Experimentally, S2W (R3m) has an ionisation energy of 5.74 eV (film, 1 layer). When a freestanding sheet of 3R-S<sub>2</sub>W (R3m) (3 layers) is calculated with PBE (remark: doubtful), the VBM depth below vacuum is 5.23 eV.

When CO<sub>6</sub>Si<sub>2</sub> (C222) is calculated with r2SCAN (remark: doubtful: it includes the strain energy of another functional's geometry), the formation energy per atom is -2.27 eV/atom.

When a neutral O vacancy (site 4 of 5) in SiO2 (C2) (36-atom cell) is calculated with PBEsol, the avg. 1NN radial relaxation around the defect (+ outward, − inward) is -0.277 Å and the largest displacement magnitude among host-lattice atoms is 0.314 Å.

When Ta2AsP (Imm2) is calculated with PET-OMAD-S (machine-learned potential) (remark: without LO-TO splitting), the top zone-centre optical mode is 382 cm^-1.

In the lab, InAs (F-43m) shows a formation enthalpy of -58.6 kJ/mol, or -0.304 eV/atom (298 K). We ran PBE on wurtzite InAs (P63mc) (remark: doubtful: it includes the strain energy of another functional's geometry) and found that its formation energy per atom is -0.23 eV/atom.

Experiment gives Al (Fm-3m) a Poisson's ratio of 0.34 (face-centered cubic), a longitudinal speed of sound of 6.42 km/s (298 K), a transverse speed of sound of 3.08 km/s (polycrystal, 293 K) and a Debye temperature of 398 K (calorimetric, fitted to heat capacity curve). We ran PBEsol on Al and found that its Poisson's ratio (Voigt–Reuss–Hill average) is 0.337, its polycrystalline longitudinal sound velocity is 6.628 km/s, its transverse sound velocity v<sub>t</sub> of the polycrystalline aggregate is 3.283 km/s and its Debye temperature from elastic wave velocities is 433.2 K.

When TiMoTe4 (C2/m) is calculated with rev-vdW-DF2, the average spacing between neighboring layers is 6.842 Å.

We ran SevenNet-l3i5 (machine-learned potential) on a neutral vacancy on the Ta sublattice in ordered LiTa<sub>0.5</sub>Nb<sub>0.5</sub>O<sub>3</sub> (R3) (40-atom cell, from the pure elements) and found that its energy of formation is 17.23 eV.

When C substituting for N (next to 2 Al and 2 In) in In2Ga2AlN5 (Imm2) (10% C) is calculated with PBEsol, the unit cell dimension a is 3.307 Å, the length of lattice vector b is 16.50 Å, the cell length c is 4.698 Å, the average distance from the impurity site to the 4 nearest atoms is 2.064 Å and the relative change in volume per atom is 1.349 %.

When ordered Sn<sub>0.25</sub>Ge<sub>0.5</sub>Si<sub>0.25</sub>O<sub>2</sub> (Pmmm) is calculated with PBE, the Voigt–Reuss–Hill shear modulus is 118.8 GPa, the Young's modulus E in the Hill approximation is 299.8 GPa, the Poisson's ratio (Voigt–Reuss–Hill average) is 0.261, the polycrystalline longitudinal sound velocity is 7.972 km/s, the transverse sound velocity v<sub>t</sub> of the polycrystalline aggregate is 4.532 km/s and the Debye temperature from elastic wave velocities is 695.2 K.

We ran MACE-MPA-0 (machine-learned potential) on the (11-20) surface of In2PSb (R-3m) (8.0 Å film) and found that its E<sub>surf</sub> is 0.31 J/m².

We ran SCAN on K3NaTe2 (P-4m2) and found that its enthalpy of mixing ΔH<sub>mix</sub> from the Fm-3m end members K<sub>2</sub>Te and Na<sub>2</sub>Te is 30.68 meV atom⁻¹.

Measurements on InSe (R3m) find a work function of 4.5 eV ((001) face, XPS secondary-electron cutoff). We ran PBE on NaCl-type InSe(1 1 0) surface (6.3 Å film) and found that its work function φ is 4.55 eV.

When tetragonal AgInS<sub>2</sub> is calculated with PET-OMat-S (machine-learned potential), the formation energy per atom is -0.45 eV/atom.

When MoNb(1 0 0) surface (Cmmm) (11.3 Å film) is calculated with WC, the density of states within about 0.2 eV of the Fermi energy is 1.294 states/eV per atom.

We ran LDA on a sheet of BiSc3SeTe5 (Cm) (1 layer) (remark: doubtful) and found that its CBM depth below vacuum is 4.48 eV.

When ordered Hf<sub>0.8</sub>Ti<sub>0.2</sub>S<sub>0.4</sub>Se<sub>1.6</sub> (P3m1) is calculated with r²SCAN+D3(BJ)-ATM, the density of states within about 0.4 eV of the Fermi energy is 0.084 states/eV per atom.

We ran PBE on Cd substituting for Ag (site 3 of 3) in Ag3Sb (Pmm2) (4.17% Cd) and found that its density of states within about 0.4 eV of the Fermi energy is 0.307 states/eV per atom.

When Fe<sub>2</sub>Mn(0001) surface (P-3m1) (7.3 Å film) is calculated with PBE (remark: doubtful), the work function φ is 4.03 eV.

When BeCdHgTe<sub>3</sub>(11-20) surface (P3m1) (4.5 Å film) is calculated with HSE06@PBE, the theoretical VBM–CBM gap is 2.60 eV.

In the lab, O2Zr (phase not stated) shows an electron affinity of 2.4 eV. We ran LDA on tetragonal O<sub>2</sub>Zr(1 0 1) surface (8.8 Å film) and found that its CBM depth below vacuum is 3.41 eV.

When a neutral vacancy on the Cl sublattice in ordered KBr<sub>0.5</sub>Cl<sub>0.5</sub> (P4/mmm) (32-atom cell, from the pure elements) is calculated with PET-OMat-S+D3(BJ) (machine-learned potential), the energy of formation is 4.74 eV.

We ran AM05 on Al substituting for Li in LiAuCu (Imma) (8.33% Al) and found that its density of states within about 0.4 eV of the Fermi energy is 0.299 states/eV per atom.

When ordered Zn<sub>0.75</sub>Cd<sub>0.25</sub>Te<sub>0.5</sub>Se<sub>0.5</sub> (Cmm2) is calculated with r2SCAN, the formation energy per atom is -0.66 eV/atom.